chromium(III) vanadate (Cc)
functional: r2SCANh
computed band gap: 1.81 eV
experimental value: CrVO4 (Cmcm): optical gap = 2.62 eV (from a Tauc plot for direct transitions, at room temperature, by optical absorption, on a pressed polycrystalline pellet)

FeNi2 (Immm)
functional: r2SCAN meta-GGA
computed band gap: 0.00 eV

GaReI6 (P2_1/m)
functional: r2SCAN+rVV10
computed band gap: 0.99 eV

Be7B2C3 (P6_3mc)
functional: r2SCANh
computed band gap: 0.37 eV

Mn2Fe8O5(PO4)5 (C2/c)
functional: r2SCAN+U
computed band gap: 0.48 eV

LiIr2B (P4/mmm)
functional: r2SCAN meta-GGA
computed band gap: 0.00 eV

LaYCo2Ru2 (Imm2)
functional: DFT (PBEsol)
computed band gap: 0.00 eV

trigermanium tetranitride (Fddd)
functional: r2SCAN meta-GGA
computed band gap: 2.23 eV

chalcopyrite copper aluminium ditelluride
functional: HSE06 hybrid DFT
computed band gap: 2.20 eV
experimental value: band gap = 2.06 eV (chalcopyrite, 300 K)

Na8CeZr3O12 (C2)
functional: HSE06 hybrid DFT
computed band gap: 4.75 eV

BiCuNi2O6 (Pnma)
functional: r2SCAN+U+rVV10
computed band gap: 0.16 eV

Ir2WTe6 (P-1)
functional: r2SCAN+rVV10
computed band gap: 0.20 eV

CaGeTe2 (Pm)
functional: HSE06 hybrid DFT
computed band gap: 1.32 eV

La2Re3O9 (P6_3/m)
functional: HSE06 hybrid DFT
computed band gap: 2.53 eV

K2TlGaO4 (I-4)
functional: HSE06 hybrid DFT
computed band gap: 2.80 eV

gamma-indium(II) selenide (R3m)
functional: evGW0
computed band gap: 1.52 eV
experimental value: band gap = 1.25 eV (γ, single crystal, 298 K, PL peak energy, exfoliated multilayer flake about 20 nm thick, photoluminescence)